First-principles data

DFT-HSE06 gives InGaS3 [C2/m, monoclinic] a calculated min. direct gap of 1.935 eV. When InGaS3 (P61) is measured, the band gap is 2.73 eV (imaging spectroscopic ellipsometry). HSE06@PBE predicts that zinc-blende ZnTe(110) surface (10.7 Å thick film) has a calculated min. direct gap of 2.606 eV. When bulk ZnTe (F-43m) is measured, the band gap is 2.26 eV (bulk). DFT (LDA) gives a sheet of In3GaTe2Se2 [Cm] (1 layer) a calculated min. direct gap of 1.210 eV. HSEsol gives Al2PAs(11-20) surface [R3m, rhombohedral] (11.8 Å thick film) a calculated min. direct gap of 2.148 eV. HSE06@PBE predicts that SnSi2Ge3(100) surface [I-4m2, tetragonal] (8.2 Å thick hydrogen-passivated film) has a calculated min. direct gap of 1.487 eV. HSE06@PBE predicts that Li2NbBiO6(11-20) surface [R-3, rhombohedral] (10.4 Å thick film) has a calculated min. direct gap of 2.495 eV. DFT-PBE predicts that Pb2SeTe(11-20) surface [R-3m, rhombohedral] (9.0 Å thick film) has a calculated min. direct gap of 1.070 eV. When bulk PbSe0.5Te0.5 (alloy, Fm-3m) is measured, the band gap is 0.3 eV (300 K, optical gap). PBE+D3(BJ) predicts that the (100) surface of Ga2S2Te [I41md] (14.5 Å film) has a calculated min. direct gap of 1.815 eV.